Simulation summary

2H-tungsten diselenide, at 1 GPa; rev-vdW-DF2; average volume per atom: 20.2 Å3/atom [experimental value: WSe2 (P63/mmc) at ambient pressure: volume 20.26 Å³/atom (diffraction)]
Ti4Mo [C2/m]; DFT (PBEsol); average volume per atom: 16.2 Å3/atom
rhombohedral Cd3S2Se [R3m]; vdW-DF-cx; average volume per atom: 26.2 Å3/atom
hexagonal ZrGa2 [P6/mmm]; BEEF-vdW; average volume per atom: 18.1 Å3/atom [experimental value: ZrGa2 (Cmmm): volume 17.69 Å³/atom (diffraction)]
rhombohedral Tl2Ga2Se3Te [R3m]; r2SCAN+rVV10+SOC; average volume per atom: 28.8 Å3/atom
tetragonal MgCdPt2In2 [P-4m2]; vdW-DF-cx; average volume per atom: 21.6 Å3/atom
BaSrO4 [Cmmm], -1% biaxial strain in the (100) plane; DFT (PBEsol); average volume per atom: 14.8 Å3/atom
orthorhombic Al5BiAs2Se3 [Pmm2]; HSE12s+SOC; average volume per atom: 25.7 Å3/atom
Cu3Sb [P63/mmc]; MACE-MPA-0 (machine-learned potential); average volume per atom: 15.0 Å3/atom
VPt2S6 [C2/m]; r2SCAN+D3(BJ); average volume per atom: 19.3 Å3/atom
orthorhombic WSO2 [Cmmm]; HSE12s+SOC; average volume per atom: 17.8 Å3/atom
tetragonal Y2N [I41/amd]; DFT (PBEsol); average volume per atom: 20.0 Å3/atom
Ba2SrMn2O8 [R-3m], +0.75% biaxial strain in the (0001) plane; HSE12; average volume per atom: 15.2 Å3/atom
monoclinic In2ZrF6 [C2/m], ε_[100] = -1%, uniaxial; DFT (PBEsol); average volume per atom: 18.9 Å3/atom
orthorhombic CdPt2In [Pmm2]; BEEF-vdW; average volume per atom: 18.3 Å3/atom
MgZn3Sn4As8 [P1]; HSE06 hybrid DFT; average volume per atom: 26.1 Å3/atom
Mo2Ir [I4/mmm]; vdW-DF2; average volume per atom: 16.5 Å3/atom
Mg3Zn3S2Se4 [Cm]; DFT (PBEsol); average volume per atom: 23.1 Å3/atom
Sc3CuNi2 [P4/mmm]; r2SCAN meta-GGA; average volume per atom: 16.0 Å3/atom
trigonal InAl2NP2 [P3m1], at 4 GPa; rSCAN; average volume per atom: 17.9 Å3/atom
tetragonal SnGe7C2 [I-4m2]; vdW-DF3-opt1; average volume per atom: 19.2 Å3/atom
tetragonal PtCu2In [I-4m2]; r2SCAN+SOC; average volume per atom: 14.6 Å3/atom
orthorhombic TiV2Ga3 [Cmmm]; r2SCAN+SOC; average volume per atom: 14.3 Å3/atom
orthorhombic HgZn2S3 [Imm2]; PET-MAD-S 1.6 (machine-learned potential); average volume per atom: 21.5 Å3/atom